Computed values

K2S (Fm-3m) | MACE-MPA-0 (machine-learned potential) | energy of formation -1.06 eV per atom [expt.: formation enthalpy = -367.8 kJ/mol (298 K)]
L10 NiFe (110) surface, film 7.0 angstroms in thickness | DFT-PBE | work function 4.28 eV
Y2Ni2BiSb (11-20) surface (R3m), film 6.7 angstroms in thickness | DFT (LDA) (remark: doubtful: it includes the strain energy of another functional's geometry) | surface energy 1.59 J/m²
2H-AlN, neutral aluminum interstitial, calculated in a cell of 48 atoms | r²SCAN+D4 | net spin moment of the cell 1 μB | largest spin moment on one atom 0.046 μB
CaSrO4 (I422) | r²SCAN+D3(BJ) | volume 12.4 Å³ per atom
CuSe (F-43m) | PBE+D4 | energy of formation -0.07 eV per atom [expt.: CuSe (P63/mmc): formation enthalpy = -39.6 kJ/mol (at 298 K, by calorimetry)]
HfTiCSi (Pmn21), (100) surface, 7.6 Å film | DFT-PBEsol | mean distance to the nearest neighbour 2.117 Å | distance between the film's outermost nuclei 5.896 Å | shortest distance between two atoms 1.930 Å
rhombohedral Sb | DFT-PBEsol | volume 29.9 Å³ per atom [expt.: volume = 29.99 Å³/atom (78 K, diffraction)]
ordered WGe0.75Si1.25 (Pm), neutral silicon on the tungsten site (site 1 of 4), calculated in a cell of 24 atoms | DFT-PBE | density of states within about 0.4 eV of the Fermi level 0.296 states/eV per atom
ordered InSe0.5S0.5 (R3m), atomically thin sheet, thickness of 4 layers | PBE+D3(BJ) | calculated band gap 0.74 eV
FeCoSi4 (R-3m), (11-20) surface, 7.6 Å film | DFT-PBEsol (remark: doubtful) | work function 4.90 eV
TiMo3N4 (P-6m2) | PET-OMAD-S (machine-learned potential) | bulk modulus 317 GPa
ilmenite-type ZnGeO3 (R-3) | HSE06@PBE | calculated widest gap near the Fermi level 3.871 eV | calculated gap between filled and empty levels 3.871 eV
YSc3AlN5 (Imm2), carbon dopant on a nitrogen site (site 2 of 5), 10% C doping | DFT-PBEsol (remark: doubtful: the moment doesn't fit the electron count, so bands are partly filled on this k-mesh) | calculated gap between filled and empty levels 0.000 eV
chalcostibite-type CuSbSe2 (010) surface, film 8.1 angstroms in thickness | DFT-PBEsol (remark: doubtful: it includes the strain energy of another functional's geometry) | surface energy 0.42 J/m²
BaSr2Ti3O9 (P4/mmm) | DFT-PBEsol | lattice constant a 3.926 Å | lattice constant c 11.78 Å
TiTaW2Mo4 (R-3m), hafnium dopant on a titanium site, 1 out of 4 | DFT (LDA) | lattice constant a 4.435 Å | lattice constant c 21.72 Å | mean distance from the doped site to its 8 nearest neighbours 2.740 Å | change in volume per atom 0.806 %
IrNiGeSi (010) surface (Pmc21), film 5.9 angstroms in thickness | DFT-PBEsol (remark: doubtful) | work function 4.93 eV
GaTe (R3m), atomically thin sheet, 1L | HSE06@PBE | electron affinity 3.48 eV
δ-WN, neutral vacant tungsten site, calculated in a cell of 36 atoms | DFT-PBE | mean outward shift of the defect site's first shell of neighbours 0.050 Å | largest shift of a host atom 0.160 Å
tetragonal rutile SnO2 (100) surface, film 4.8 angstroms in thickness | PW91 | electron affinity 6.36 eV [expt.: SnO2 (P42/mnm): electron affinity = 4.8 eV]
α-ZrNI, atomically thin sheet, thickness of 2 layers | LDA (VWN) | calculated band gap 1.20 eV
GeTi2VO8 (Cmm2), neutral Ge-on-Ti antisite (site 2 of 2), 24-atom cell | HSE03 (remark: doubtful) | calculated widest gap near the Fermi level 2.325 eV
LiFeP (100) surface (P4/nmm), film 5.5 angstroms in thickness | DFT-PBE (remark: doubtful) | surface energy 1.64 J/m²